DFT results

Compound & Symmetry & Case & Functional & Remark & Average volume per atom [Å^3/atom] & lab value \\
\hline
SrCaSc4O8 & No. 38 & - & PBEsol & - & 12 & - \\
HgZn3S4 & P3m1 & +1% biaxial strain in the (0001) plane & PBEsol & - & 21 & - \\
Fe2CoAlC & No. 123 & pressurized to 6 GPa & r2SCAN & doubtful & 10 & - \\
Mg4RhAu & No. 65 & - & PET-OMat-S (machine-learned potential) & - & 18 & - \\
Zr4Ti2TaBi & Amm2 & - & HSE12s & - & 21 & - \\
SrPd2AsP3 & Imm2 & - & HSE12s & - & 20 & - \\
LaMnTiSn2 & No. 119 & - & PBEsol & doubtful & 23 & - \\
MnFe & Cmmm & -1.2% biaxial strain in the (010) plane & PBEsol & doubtful & 10 & - \\
YTaO4 & No. 115 & pressurized to 10 GPa & r2SCAN & - & 11 & YTaO4 (P2/c) at ambient pressure: volume = 12.21 Å³/atom (diffraction) \\
Kr & No. 225 & pressurized to 6 GPa & rVV10 & - & 30 & - \\
IrNi3Au6Al2 & No. 156 & - & BEEF-vdW & - & 17 & - \\
Co2Al3 & P-3m1 & - & PET-OMat-S (machine-learned potential) & - & 14 & - \\
COSe & No. 160 & (10-10) biaxial strain, ε = +1.5% & rVV10 & - & 23 & - \\
Pb2CdHgSe4 & No. 156 & - & r2SCAN & - & 34 & - \\
LaF3 & No. 176 & - & HSEsol & - & 16 & LaF3 (P-3c1): volume = 13.69 Å³/atom (diffraction) \\
Hf3TiFe8 & R3m & +1.5% biaxial strain in the (10-10) plane & PET-OMat-S (machine-learned potential) & - & 14 & - \\
CdHg3STe3 & No. 38 & (001) biaxial strain, ε = -1% & PBEsol & - & 32 & - \\
NiCo6Ge & No. 187 & (0001) biaxial strain, ε = -1.5% & PBEsol & - & 10 & - \\
Y3O & No. 167 & - & r2SCAN & - & 23 & - \\
NaNdSe2 & No. 166 & - & SevenNet-0 (machine-learned potential) & - & 28 & - \\
Ta5W4Mo & No. 123 & - & r2SCAN+rVV10 & - & 17 & - \\
C7H5AtO2 & No. 4 & - & HSE06+D3 & - & 12 & - \\
ZrSi6CGe6 & No. 160 & - & PBEsol & - & 20 & - \\
Ag2HgGeS4 & No. 121 & - & HSE06 & - & 23 & - \\
Ca2In & No. 139 & - & BEEF-vdW & - & 34 & Ca2In (Pnma): volume = 32.53 Å³/atom (diffraction) \\
RuIn2 & No. 123 & - & r2SCAN-L & - & 22 & - \\
C40 CrSi2 & P6222 & +1% uniaxial strain along [11-20] & PBEsol & - & 12 & unstrained CrSi2 (P6422): volume = 12.02 Å³/atom (diffraction) \\
cubic LaFeO3 & No. 221 & - & SevenNet-0 (machine-learned potential) & - & 12 & LaFeO3 (Pnma): volume = 12.10 Å³/atom (50 K, diffraction) \\
Pd6NiSn & No. 123 & - & optPBE-vdW & - & 16 & - \\
C31H16Br2N9 & No. 2 & pressurized to 3 GPa & PET-OMAD-S+D3(BJ) (machine-learned potential) & - & 10 & C31H16Br2N9 (P-1) at ambient pressure: volume = 12.22 Å³/atom (293 K, diffraction) \\
NiWSb2 & No. 194 & - & PET-OMat-S (machine-learned potential) & - & 19 & - \\
C5H6N2O5 & No. 2 & (001) biaxial strain, ε = +1.2% & r2SCAN+rVV10 & - & 9 & unstrained C5H6N2O5 (P-1): volume = 9.51 Å³/atom (298 K, diffraction) \\